Q: What does r2SCAN give for Ba2SrV2O8 (R-3m)?
A: The formation energy from the elements is -3.16 eV per atom.

Q: What does SevenNet-0 (machine-learned potential) give for monoclinic C4H9As7 (No. 11) (remark: doubtful: it includes the strain energy of another functional's geometry)?
A: The formation energy from the elements is 0.20 eV per atom.

Task: estimate the r2SCAN result for monoclinic CeNaKCl6 (No. 8) (remark: doubtful: it includes the strain energy of another functional's geometry).
Answer: formation energy from the elements -2.19 eV per atom

Task: estimate the WC result for LiMgPdSn-type CoFeCrGe.
Answer: formation energy from the elements -0.06 eV per atom

Q: What does r2SCAN-L give for tetragonal Be2Zn3S4Se (No. 119) (remark: doubtful: it includes the strain energy of another functional's geometry)?
A: The formation energy from the elements is -0.96 eV per atom.

Task: estimate the r2SCAN+rVV10 result for tetragonal Ir2Zr2La (No. 139) (remark: doubtful: it includes the strain energy of another functional's geometry).
Answer: formation energy from the elements -0.86 eV per atom

Q: What does vdW-DF give for tetragonal SrMoO4 (strontium molybdate) (No. 140) (remark: doubtful: it includes the strain energy of another functional's geometry)?
A: The formation energy from the elements is -2.86 eV per atom.
As measured, SrMoO4 (tetragonal, I41/a) has a formation enthalpy of -1549.3 kJ/mol (298 K).

Task: estimate the PBEsol result for tetragonal CuAg2AsTe4 (No. 82).
Answer: formation energy from the elements 0.04 eV per atom

Task: estimate the LDA result for tetragonal TlHg2LiO4 (No. 121).
Answer: formation energy from the elements -0.89 eV per atom

Q: What does rMS-RPBEl give for cubic ScBi (scandium bismuthide) (No. 221)?
A: The formation energy from the elements is -0.49 eV per atom.

Task: estimate the PBEsol result for rhombohedral Cd6BeS7 (No. 160).
Answer: formation energy from the elements -0.62 eV per atom

Task: estimate the MACE-MPA-0 (machine-learned potential) result for hexagonal In9Ir2La (No. 191).
Answer: formation energy from the elements -0.21 eV per atom

Task: estimate the PET-OMat-S (machine-learned potential) result for tetragonal ordered Si0.3Ge0.7 (No. 119).
Answer: formation energy from the elements 0.01 eV per atom

Q: What does r2SCAN give for tetragonal GaCuOTe (No. 129)?
A: The formation energy from the elements is -0.64 eV per atom.

Q: What does r2SCAN give for Au5In (R32)?
A: The formation energy from the elements is -0.09 eV per atom.

Q: What does r2SCAN give for HfTa2C (Cmcm)?
A: The formation energy from the elements is -0.38 eV per atom.

Task: estimate the MS1 result for trigonal SnHf2Se3Te3 (No. 156) (remark: doubtful: it includes the strain energy of another functional's geometry).
Answer: formation energy from the elements -0.81 eV per atom

Task: estimate the HSE06+D3(BJ) result for rhombohedral PdPt3Te8 (No. 166) (remark: doubtful: it includes the strain energy of another functional's geometry).
Answer: formation energy from the elements -0.39 eV per atom

Task: estimate the r2SCAN-L result for tetragonal AgCaS2 (No. 123).
Answer: formation energy from the elements -1.17 eV per atom

Task: estimate the PBEsol result for tetragonal Be3Cd2O5 (No. 119).
Answer: formation energy from the elements -1.93 eV per atom

Q: What does PET-OMat-S (machine-learned potential) give for AuPb (P63/mmc)?
A: The formation energy from the elements is -0.09 eV per atom.

Q: What does optB86b-vdW give for rhombohedral BiAsTe3 (No. 160) (remark: doubtful: it includes the strain energy of another functional's geometry)?
A: The formation energy from the elements is -0.10 eV per atom.

Q: What does PBEsol give for hexagonal GaMn4C2As (No. 187) (remark: doubtful: two programs disagree under PBEsol)?
A: The formation energy from the elements is -0.17 eV per atom.

Q: What does PBEsol give for D019 InNi3?
A: The formation energy from the elements is -0.09 eV per atom.
In experiments on it, the formation enthalpy is -46.93 kJ/mol (298.15 K, experimental value quoted from Schmid).